C11H6O4 (P-1): calculated and measured properties

Volume. Calculations give 9.48 Å³/atom with r2SCAN+rVV10. Measurements give 10.30 Å³/atom (293 K, diffraction).